According to DFT-LDA, ScAlGeO [R-3m] (remark: doubtful: it includes the strain energy of another functional's geometry) has an energy of formation of -1.63 eV/atom.
According to DFT-LDA, In$_2$ScAlO$_6$ [P$\bar{6}$m2, hexagonal] has an energy of formation of -2.76 eV/atom.
At the GGA-PBE level, delta-molybdenum mononitride [P6$_3$mc, hexagonal] (ε$_{biax}$ = -1.2% in the (0001) plane) shows a density of states within about 0.4 eV of the Fermi level of 0.421 states/eV per atom, an energy relative to the unstrained cell of 5.948 meV/atom and a mean in-plane stress, positive in tension of -7.508 GPa.
According to DFT-LDA, InGa$_3$Al$_2$N$_6$ [Cm, monoclinic] has a shortest distance from In to its first shell of neighbours of 2.081 Å and a longest distance from In to its first shell of neighbours of 2.112 Å.
At the GGA-PBE level, Sn$_3$Se$_2$O$_4$ [C2, monoclinic] shows a hole mass (harmonic mean over directions) of 2.260 m_e.
At the GGA-PBEsol level, lacunar spinel Mo$_4$AlS$_8$ [F$\bar{4}$3m, cubic] (ε$_{biax}$ = +0.75% in the (001) plane) (remark: doubtful: the average over energy may be far from the value at the Fermi level itself, and can even change the other way) shows a density of states within about 0.4 eV of the Fermi level of 0.368 states/eV per atom and a spin polarisation near the Fermi level of -12.72 %.
As measured, NaCl (NaCl structure, Fm-3m) at ambient pressure has a band gap of 8.5 eV (approximate value). According to SCAN, rock-salt NaCl [Fm-3m] (at 2 GPa) has a calculated band gap of 6.25 eV.
According to r2SCAN meta-GGA, HfWN$_2$ [P$\bar{6}$m2, hexagonal] (ε$_{biax}$ = +2% in the (10$\bar{1}$0) plane) has a density of states within about 0.2 eV of the Fermi level of 0.083 states/eV per atom, an energy relative to the unstrained cell of 17.54 meV/atom and a mean in-plane stress, positive in tension of 12.54 GPa.
When HgS (F-43m) is measured, the volume is 25.05 Å³/atom (diffraction). According to r2SCAN meta-GGA, HgS [P63mc] has a volume of 26.3 Å³/atom.
At the DFT-LDA level, ordered SnS$_{0.25}$Te$_{1.75}$ [P3m1, trigonal] (remark: doubtful: it includes the strain energy of another functional's geometry) shows an energy of formation of -0.08 eV/atom.
At the DFT-LDA level, AlGaB$_2$As$_4$ [P$\bar{4}$2m, tetragonal] shows a lowest optical phonon at the zone centre (negative if imaginary) of 104.1 cm⁻¹.
According to rev-vdW-DF2, VReSe4 [P-6m2] has an energy of formation of -0.42 eV/atom.
In the lab, NiTa2O6 (tri-rutile, P42/mnm) shows an ordered moment of 1.93 μB (for Ni, 2 K, neutron powder diffraction). According to DFT-LDA, nickel tantalate [P4$_2$/mnm, tetragonal] (ferromagnetic (001) planes stacked antiferromagnetically) has a largest spin moment on one atom of 1.468 μB and an energy relative to the ferromagnetic start of -4.89 meV per Ni atom.
When Ti5Ge3 (P63/mcm) is measured, the volume is 16.06 Å³/atom (diffraction). At the MACE-MPA-0 (machine-learned potential) level, Ti$_5$Ge$_3$ [P6$_3$/mcm, hexagonal] shows a volume of 16.2 Å³/atom.
At the GGA-PBE level, Ca2RuNbO6 [I4/m] shows a density of states within about 0.2 eV of the Fermi level of 0.367 states/eV per atom, a spin polarisation near the Fermi level of -92.18 % and a largest spin moment on one atom of 0.769 μB.
According to DFT-LDA, BaAl$_4$ [I4/mmm, tetragonal] (ε$_{biax}$ = +3% in the (001) plane) has a density of states within about 0.2 eV of the Fermi level of 0.329 states/eV per atom, an energy relative to the unstrained cell of 11.21 meV/atom and a mean in-plane stress, positive in tension of 2.299 GPa.